HfGeTe4 (space group Cmc2_1), (110) surface plane, slab thickness = 11.5 Å
functional: LDA
remark: doubtful: it includes the strain energy of another functional's geometry
surface energy per unit area: 0.71 J/m2

PtPd2 (space group I4/mmm), (001) surface plane, slab thickness = 11.9 Å
functional: PBEsol
remark: doubtful: it includes the strain energy of another functional's geometry
surface energy per unit area: 1.92 J/m2

Ga2Al2GeO8 (space group C2/m)
functional: MACE-MPA-0 (machine-learned potential)
bulk elastic modulus: 154 GPa

In4AsP3 (space group P-43m)
functional: PET-OMAD-S (machine-learned potential)
formation enthalpy: -0.20 eV/atom

zinc-blende ZnS (space group F-43m), (110) surface, 3.8 Å film
functional: PBEsol
valence band maximum below the vacuum level: 6.08 eV
experiment: ionisation energy = 7.5 eV ((110) face, photoemission)

AlVSe4 (space group I-4), ε_biaxial = +1.2%, strain plane (001)
functional: LDA
calculated maximum gap around the Fermi energy: 0.207 eV
calculated HOMO-LUMO gap: 0.207 eV

Cu2InAlO4 (space group C2/m), (010) surface plane, slab thickness = 6.1 Å
functional: PBEsol
electron affinity (EA): 4.32 eV

ordered In0.25Al0.75N (space group P3m1), neutral O interstitial (O_i), 32 atoms per supercell
functional: PBE0
calculated maximum gap around the Fermi energy: 3.281 eV
calculated HOMO-LUMO gap: 3.281 eV

A15 Zr3Sn, neutral Zr monovacancy (V_Zr), 32 atoms per supercell
functional: PBEsol
electronic DOS in a window of about ±0.4 eV centered on the Fermi energy: 1.211 states/eV per atom

TaWC (space group P3m1), neutral W-on-Ta antisite (W_Ta), 27 atoms per supercell
functional: WC
electronic DOS in a window of about ±0.4 eV centered on the Fermi energy: 0.364 states/eV per atom

W2MoSi6 (space group C2/m), (100) surface plane, slab thickness = 11.8 Å
functional: PBEsol
WF: 4.82 eV

Na3PSe4 (space group P-42_1c)
functional: PBEsol
formation enthalpy: -0.74 eV/atom